DFT results

According to HSE06@PBE, ordered Mg₀.₁Cd₀.₁Zn₀.₈Se (P3m1, trigonal) has a calculated minimum direct band gap of 1.872 eV.
According to DFT (PBEsol), Sc3InGa2N6 (Cm) (+1.5% biaxial strain in the (001) plane, other dimensions held) has an electron effective mass of 0.47 m₀.
According to DFT (PBEsol), As2 Ga3 P1 (P3m1, trigonal) has a ΔE_f of -0.33 eV atom⁻¹.
At the MACE-MPA-0 (machine-learned potential) level, Cr2 N7 Ta4 V1 (C2/m, monoclinic) (remark: without LO-TO splitting) shows a highest-frequency Γ mode without LO–TO splitting of 540 cm^-1.
At the DFT (PBE) level, CoIn2 (I4/mmm) shows a volume of 19.2 Å³/atom. When CoIn2 (Fddd) is measured, the volume is 18.46 Å³/atom (diffraction).
According to SevenNet-0 (machine-learned potential), C1 O4 Sn1 (C2, monoclinic) has a ΔE_f of -1.20 eV atom⁻¹.
According to RPBE, Al2 Ga3 In1 N6 (Cm, monoclinic) (-1% axial strain in the [010] direction) (remark: doubtful) has a directionally averaged hole effective mass (harmonic mean) of 0.612 m₀.
According to DFT-LDA, Zr10AlIn6Sn (P-31m) has a calculated bandgap energy of 0.00 eV.